According to revTPSS, rubidium tetrachlorocuprate in Cmce has a net magnetic moment μ of 0.1 μB per atom. Experiment gives YCl3 (C2/m) a = 6.92, b = 11.94, c = 6.44 Å (diffraction, on the paper's own axes). According to PBE0, yttrium chloride in C2/m has a cell length a of 6.964 Å, a b-axis lattice constant of 12.052 Å, a unit-cell edge length c of 7.123 Å and a lattice parameter β of 108.22 °. Experiment gives Cr3Si (Pm-3n) a volume of 11.81 Å³/atom (diffraction). According to SCAN, A15 trichromium silicide has a mean atomic volume of 11 Å³/atom. At the HSE06 with spin-orbit coupling level, zinc tungstate in P2/c (on the r2SCAN structure) shows a theoretical energy band gap of 4.4 eV.